[DFT-PBEsol] CoMo (space group Pm-3m) (remark: doubtful): mean Fermi velocity ⟨vF⟩ = 3.051 10⁵ m/s
[AM05] B2 CoFe (remark: doubtful): mean Fermi velocity ⟨vF⟩ = 3.247 10⁵ m/s
[DFT-PBEsol] PtBi (space group Pm-3m) (remark: doubtful): mean Fermi velocity ⟨vF⟩ = 9.834 10⁵ m/s
[rVV10] Ir₃Pt (space group Pm-3m) (remark: doubtful): mean Fermi velocity ⟨vF⟩ = 4.111 10⁵ m/s
[DFT-r2SCAN] MoN₂Zr (space group P-3m1) (remark: doubtful): mean Fermi velocity ⟨vF⟩ = 3.284 10⁵ m/s
[DFT-r2SCAN] hafnium(III) nitride (space group P6₃/mmc) (remark: doubtful): mean Fermi velocity ⟨vF⟩ = 5.180 10⁵ m/s
[DFT-PBE] γ-CuTi (space group P4/nmm) (remark: doubtful): mean Fermi velocity ⟨vF⟩ = 3.804 10⁵ m/s
[DFT-PBEsol] AgGaOS (space group P3m1) (remark: doubtful): mean Fermi velocity ⟨vF⟩ = 2.593 10⁵ m/s
[DFT-r2SCAN] MoN₂W (space group P3m1), +1% biaxial strain in the (10-10) plane (remark: doubtful): mean Fermi velocity ⟨vF⟩ = 3.622 10⁵ m/s
[DFT-PBEsol] AgIn (space group P3m1): mean Fermi velocity ⟨vF⟩ = 9.446 10⁵ m/s
[r2SCAN+D3(BJ)] bismuth(I) iodide (space group Pm-3m): mean Fermi velocity ⟨vF⟩ = 8.060 10⁵ m/s, total energy with respect to the C2/m structure = 651.2 meV/atom
[DFT-r2SCAN] GeTa (space group Fm-3m) (remark: doubtful): mean Fermi velocity ⟨vF⟩ = 6.308 10⁵ m/s
[vdW-DF-C09] HfN₂Zr (space group P-6m2), +2.25% biaxial strain in the (10-10) plane, other dimensions held (remark: doubtful): mean Fermi velocity ⟨vF⟩ = 4.679 10⁵ m/s
[DFT-PBE] CsCl-type MgPd (remark: doubtful): mean Fermi velocity ⟨vF⟩ = 6.766 10⁵ m/s
[r2SCAN+D3(BJ)] InGaNSb (space group R3m), +2% biaxial strain in the (0001) plane, other dimensions held (remark: doubtful): mean Fermi velocity ⟨vF⟩ = 5.396 10⁵ m/s
[revTPSS] Co2FeAl (space group Fm-3m): mean Fermi velocity ⟨vF⟩ = 6.889 10⁵ m/s, largest local spin magnetic moment μ_spin = 2.760 Bohr magnetons [expt.: CoFe0.5Al0.5 (Pm-3m): ordered moment = 2.68 μB (film, 10 nm, for Fe, 300 K, XMCD sum rules)]
[DFT (LDA)] Ag₂CuSn (space group P3m1) (remark: doubtful): mean Fermi velocity ⟨vF⟩ = 9.274 10⁵ m/s
[DFT-PBEsol] CsCl-type LiAg (space group Pm-3m) (remark: doubtful): mean Fermi velocity ⟨vF⟩ = 8.716 10⁵ m/s
[DFT (LDA)] 1T-platinum ditelluride (remark: doubtful): mean Fermi velocity ⟨vF⟩ = 5.614 10⁵ m/s
[DFT (LDA)] C₂NbTa (space group P4/mmm): mean Fermi velocity ⟨vF⟩ = 8.702 10⁵ m/s
[DFT-PBEsol] In3Ga (space group Cmmm) (remark: doubtful): mean Fermi velocity ⟨vF⟩ = 10.68 10⁵ m/s
[DFT-r2SCAN] InS (space group P63/mmc) (remark: doubtful): mean Fermi velocity ⟨vF⟩ = 7.395 10⁵ m/s
[DFT-PBE] B2 nickel monoaluminide, on the lattice of RuAl (remark: doubtful): mean Fermi velocity ⟨vF⟩ = 6.394 10⁵ m/s
[DFT-PBE] Heusler Co₂FeIn: mean Fermi velocity ⟨vF⟩ = 5.090 10⁵ m/s, largest local spin magnetic moment μ_spin = 2.816 Bohr magnetons